GeMoO4 (I41md)
functional: HSE06 hybrid DFT
cell volume per atom: 10 A^3/atom

cubic K$_3$BiTe$_3$ (potassium bismuth telluride) (P2$_1$3, cubic), (100) surface plane
functional: r²SCAN+rVV10
IP: 4.4 eV

Lu4Hf3O12 (P-1)
functional: r2SCAN meta-GGA
mass per unit volume: 9.94 g/cm3
energy relative to the most stable decomposition products: -15 meV/atom
cohesion energy: 7.56 eV per atom

hexagonal Ca-Cu-In compound CaCu$_2$In (P6$_3$/mmc, hexagonal), (0001) surface plane
functional: r2SCAN meta-GGA
remark: on the Ca side of (0001), C next to Ca, H to Ca and Cu
r2SCAN activation energy for CH$_4$ dissociation from the gas phase: 1.098 eV
E$_{TS}$(CH$_4$ dissociation, r²SCAN): 1.10 eV
r2SCAN energy of CH$_4$ fragments coadsorbed on neighboring sites: -0.37 eV

hexagonal Tb-Mg-Ga compound TbMgGa (P$\bar{6}$2m, hexagonal), (11$\bar{2}$0) surface plane
functional: r²SCAN+rVV10
surface formation energy: 1.4 J/m²

Cd3Zn2TeSe4 (Imm2)
functional: r²SCAN with spin-orbit coupling
valence-band-edge spin splitting calculated with r²SCAN: 4 meV
r2SCAN k-linear spin-splitting coefficient at the VBM: 0.41 eV Å
Rashba contribution to the spin texture at the valence band edge (r2SCAN): 61 %
r2SCAN share of the spin texture along one axis near the VBM: 99 %
overall proportion of VBM spin polarization along one axis from r2SCAN: 98 %

orthorhombic ordered GaAl$_2$O$_5$ (Pnnm, orthorhombic), (210) surface plane
functional: r2SCAN meta-GGA
remark: perhaps lowered by a distortion
surface formation energy: 1.3 J/m²

orthorhombic NiIn$_2$O$_4$ (nickel indium oxide) (Imma, orthorhombic)
functional: HSE06 hybrid DFT
cell volume per atom: 12 A^3/atom

KPtAs (P63/mmc)
functional: r2SCAN meta-GGA
cell volume per atom: 26 A^3/atom

Rb2AgNbS4 (Fddd)
functional: r2SCAN meta-GGA
cell volume per atom: 30 A^3/atom
experiment: volume = 29.60 Å³/atom (diffraction)

orthorhombic NaBaMn$_4$As$_4$ (sodium barium manganese arsenide) (Cmmm, orthorhombic), (010) surface plane
functional: r2SCAN meta-GGA
work function Φ: 2.5 eV

LaMnGe2 (P21/m), elements: metals
functional: r2SCAN meta-GGA
lowest energy change on exchanging the positions of two dissimilar atoms: 1.08 eV